We ran r2SCAN+U on monoclinic Mn₂InF₅ [P2₁] and found that its shear modulus G is 17 GPa and its E-modulus is 48 GPa.

When Cs2BiCu3S4 [C2/m] is calculated with r2SCANh, the calculated minimum direct band gap is 2.24 eV, the volumetric mass density is 5.02 g/cm³ and the energy relative to the most stable decomposition products is 36 meV per atom.

We ran DFT (r2SCAN) on tetragonal strontium acetylide and found that its calculated energy gap is 2.0 eV.

When V2TcO7 [Pa-3] is calculated with hybrid DFT (HSE06), the atomic volume is 16 Å3/atom.

We ran DFT (r2SCAN) on monoclinic AuGe₂BO₆ [C2] and found that its volumetric mass density is 5.66 g/cm³, its energy relative to the most stable decomposition products is 115 meV per atom and its cohesive energy per atom is 5.07 eV per atom.

When rhombohedral Sc₃HfIrPt₃BiSb₃(21-31) [R3m] is calculated with DFT (r2SCAN) (remark: may be polar), the surface formation energy is 1.5 J/m².

When monoclinic In₂Sn₂O₅ [P2₁/c] is calculated with r2SCAN+rVV10, the calculated energy gap is 0.1 eV.

When Mg2Fe6Cu3AuAl8 [P4/mmm] is calculated with a learned potential, on a structure that the potential relaxed and DFT didn't, the volume of the MLFF-optimized structure without DFT optimization is 12.87 Å3/atom, the energy of formation ΔEf from a machine-learned interatomic potential at the geometry optimized with that potential rather than DFT is -0.255 eV per atom and the MLIP energy above competing phases (MLIP-relaxed structure, no DFT relaxation) is 30 meV per atom.

We ran r2SCAN+rVV10 on tetragonal TlFeTe₂ [I-4m2] and found that its atomic volume is 30 Å3/atom.

We ran DFT (r2SCAN) on Cr6PdGa4 [I4/mmm] and found that its K0 is 73 GPa.

When Mn2CoAlC [P4/mmm] is calculated with DFT (r2SCAN), the net magnetic moment μ is 1.4 μB/atom.

We ran DFT (r2SCAN) on C11b niobium disilicide(105) and found that its surface formation energy is 1.9 J/m².

We ran DFT (r2SCAN) on tetragonal LiMnAs(001) [P4/nmm] and found that its ionisation energy is 3.4 eV.

We ran r2SCAN+DMFT at 600 K with a fixed double counting, paramagnetic on AlB2-type MnB2 [P6/mmm] (double counting: fixed, bands: r2scan, kelvin: 600) and found that its DMFT spectral gap in the paramagnetic state is 0.0 eV, its largest screened local moment along one axis from paramagnetic DMFT is 1.64 Bohr magnetons and its maximum DMFT instantaneous local moment √⟨m_z²⟩ is 2.38 Bohr magnetons. When MnB2 (P6/mmm) is measured, the band gap is 0 eV (a metal, no gap).

We ran DFT (r2SCAN) on VO2(B) [C2/m] and found that its volumetric mass density is 4.07 g/cm³, its energy relative to the most stable decomposition products is -12 meV per atom, its cohesive energy per atom is 6.09 eV per atom and its Fermi-level density of states is 0.30 per eV per atom. Experimentally, it has a density of 4.05 g/cm³ (VO2(B)). Experimentally, VO2 (P21/c) has a cohesive energy of 5.96 eV per atom (heats of formation).

We ran DFT (r2SCAN) on Y3CuTe5 [Pbam] and found that its volumetric mass density is 5.24 g/cm³, its energy relative to the most stable decomposition products is 64 meV per atom and its cohesive energy per atom is 4.43 eV per atom.

We ran DFT (r2SCAN) on hexagonal CrFeGe [P-62m] and found that its maximum local magnetic moment is 2.98 Bohr magnetons, its μ0M is 0.00 T, its abs(P(EF)) is 0.00 % and its FM stabilisation energy against the most favourable competing order is -52 meV per magnetic atom.

We ran r2SCAN+U on trigonal ScMo₂(BO₃)₃ [P-3c1] and found that its shear modulus G is 83 GPa and its E-modulus is 216 GPa.

We ran r2SCANh on rhombohedral copper scandium oxide and found that its calculated energy gap is 3.3 eV. Experiment gives it an optical gap of 3.88 eV (3-layer polytype, powder, UV-vis absorption spectra).

When monoclinic CuSc₂O₄ [C2/c] is calculated with DFT (r2SCAN), the volumetric mass density is 4.23 g/cm³, the energy relative to the most stable decomposition products is 45 meV per atom and the cohesive energy per atom is 6.26 eV per atom.

When monoclinic GeIrO₄ [P2₁/c] is calculated with DFT (r2SCAN), the atomic volume is 10 Å3/atom.

We ran DFT (r2SCAN) on cubic palladium ditelluride [Pa-3] and found that its formation energy per atom is -0.3 eV per atom. In experiments on PdTe2 (P-3m1), the formation enthalpy is -75.75 kJ/mol (298.15 K, solution calorimetry).

We ran r2SCAN+rVV10 on tetragonal Fr₄Sr₃CaBi₄ [P-42m] and found that its net magnetic moment μ is 0.0 μB/atom.

We ran DFT (r2SCAN) on monoclinic Au₂RuO₆ [C2/m] and found that its maximum local magnetic moment is 0.84 Bohr magnetons, its μ0M is 0.00 T, its abs(P(EF)) is 0.00 % and its FM stabilisation energy against the most favourable competing order is -14.9 meV per magnetic atom.

We ran DFT (r2SCAN) on tetragonal TaCrC [P4/nmm] (no spin) and found that its formation energy per atom is -0.3 eV per atom.

We ran r2SCAN+rVV10 on La2AlSe5 [P21/m] and found that its volumetric mass density is 5.36 g/cm³, its energy relative to the most stable decomposition products is 18 meV per atom and its cohesive energy per atom is 5.02 eV per atom.

We ran DFT (PBEsol) on W3Mo3Co4Be2C2 [F-43m] and found that its formation energy per atom is -0.2 eV per atom.

When orthorhombic Ni₇B [Cmcm] is calculated with DFT (r2SCAN), the formation energy per atom is 0.0 eV per atom.

We ran DFT (r2SCAN) on tetragonal CrAl₃ [I4/mmm] and found that its maximum local magnetic moment is 2.74 Bohr magnetons, its μ0M is 0.00 T, its abs(P(EF)) is 0.00 % and its FM stabilisation energy against the most favourable competing order is -198.4 meV per magnetic atom.

When hexagonal yttrium(III) phosphate [P-62m] is calculated with DD-r2SCANH with spin-orbit coupling, the smallest vertical gap relative to the band gap Eg, both from DD-r2SCANH is 0.00 eV.

We ran DFT (r2SCAN) on trigonal SrSc₃As₃ [P3m1] (remark: the magnetic order is undecided) and found that its net magnetic moment μ is 0.0 μB/atom.

When monoclinic Pd₂HfO₅ [P2/m] is calculated with DFT (r2SCAN), the net magnetic moment μ is 0.0 μB/atom.